## L10 titanium monoaluminide
optB88-vdW results
basal-plane resistivity scaling figure of merit (ρ_0λ): 8.354 10⁻¹⁶ Ω m²
c-axis resistivity scaling figure of merit (ρ_0λ): 10.90 10⁻¹⁶ Ω m²

## FeB-type titanium monosilicide [No. 62]
PBEsol results
lowest zone-center optical phonon frequency (negative if imaginary): 171.0 cm-1

## Mg3SeO2 [No. 36]
RS-DDH results
calculated VBM–CBM gap: 4.19 eV

## Lu2Zr2Ag [No. 139]
rev-vdW-DF2 results
DOS near E_F (about ±0.2 eV): 1.231 states/eV per atom

## Sr2ScNbO6 [No. 12], +2.4% shear, axes [001] and [010]
r²SCAN results
lowest zone-center optical phonon frequency (negative if imaginary): 42.36 cm-1
direction-averaged optical dielectric constant: 4.515
long-wavelength refractive index n_∞ averaged over polarisation directions: 2.125

## YInO3 [Pnma], -0.8% biaxial strain in the (010) plane
r2SCAN+D3(BJ) results
atomic volume: 12.7 Å³ per atom
lab value: unstrained YInO3 (P63cm): volume = 13.86 Å³/atom (diffraction)

## Mg4CuAl [I422]
PBEsol results
atomic volume: 19.2 Å³ per atom

## La3Te2S [No. 164], external pressure of 6 GPa
r²SCAN results
bulk resistivity at room temperature: 33.6 uOhm cm

## WNi2 [Cmcm]
SevenNet-0 (machine-learned potential) results
modulus of rigidity (Hill average): 59.36 GPa
Young's modulus (Voigt–Reuss–Hill average): 165.4 GPa
Poisson's ratio (Voigt–Reuss–Hill average): 0.393
polycrystalline longitudinal sound velocity: 5.004 km s⁻¹
shear sound speed (polycrystalline): 2.102 km s⁻¹
Debye temperature Θ_D from the average sound velocity: 305.7 K

## AlGaTe3 [Cc]
HSE12s results
atomic volume: 32.4 Å³ per atom

## CaLaPd2As2 [No. 164]
HSE06 results
C33: 105.9 GPa
C44: 33.15 GPa
Poisson's ratio (Voigt–Reuss–Hill average): 0.315
polycrystalline longitudinal sound velocity: 4.368 km s⁻¹
shear sound speed (polycrystalline): 2.271 km s⁻¹
Debye temperature Θ_D from the average sound velocity: 270.7 K

## LaScIn2N4 [No. 65]
LDA results
atomic volume: 13.3 Å³ per atom

## GeSi2 [I-4m2], +2.4% uniaxial strain along [001]
Tersoff (force field) results
strain energy per atom: 3.811 meV/atom
σ (uniaxial, tension positive): 2.466 GPa

## A15 niobium-three-tin
r2SCAN-L results
DOS near E_F (about ±0.2 eV): 1.461 states/eV per atom

## YRu [No. 221]
HSEsol+SOC results
C44: 44.62 GPa
Poisson's ratio (Voigt–Reuss–Hill average): 0.306
polycrystalline longitudinal sound velocity: 4.960 km s⁻¹
shear sound speed (polycrystalline): 2.621 km s⁻¹
Debye temperature Θ_D from the average sound velocity: 328.0 K

## KHI2 [No. 140]
r2SCAN+D3(BJ) results
electron effective mass m*: 0.75 m₀

## MgLaCu2 [No. 225], biaxially strained by +3.6% in the (111) plane, cell otherwise fixed
PET-OMAD-S (machine-learned potential) results
remark: without LO-TO splitting
maximum zone-center phonon frequency (no LO-TO splitting): 197 cm-1

## Nb4InZnC2 [P-6m2]
HSE06 results
remark: doubtful: it includes the strain energy of another functional's geometry
formation energy: -0.54 eV atom⁻¹

## Li2RbPS4 [No. 121]
vdW-DF-C09 results
atomic volume: 21.9 Å³ per atom

## SiH3I [No. 31]
HSE06+BSE results
lowest direct exciton binding energy: 1.391 eV
lowest dipole-allowed exciton energy: 3.416 eV
index of refraction at 589 nm (excitons included): 1.901

## La2YSnN [No. 123]
SCAN results
DOS near E_F (about ±0.2 eV): 0.693 states/eV per atom

## Cu2CdSnTe2S2 [No. 42]
HISS results
hole eff. mass (directional harmonic avg.): 0.309 m₀
enthalpy of mixing ΔH_mix from the I-42m end members Cu2CdSnTe4 and Cu2CdSnS4: 49.98 meV/atom

## TaNbPt3 [No. 63]
AM05 results
remark: doubtful: it includes the strain energy of another functional's geometry
formation energy: -0.62 eV atom⁻¹

## Ga3AlP2Sb2 [No. 35]
SevenNet-0 (machine-learned potential) results
modulus of rigidity (Hill average): 20.63 GPa
Young's modulus (Voigt–Reuss–Hill average): 55.15 GPa
Poisson's ratio (Voigt–Reuss–Hill average): 0.337
theoretical Vickers hardness (H_v, empirical model): 3.115 GPa
polycrystalline longitudinal sound velocity: 4.303 km s⁻¹
shear sound speed (polycrystalline): 2.135 km s⁻¹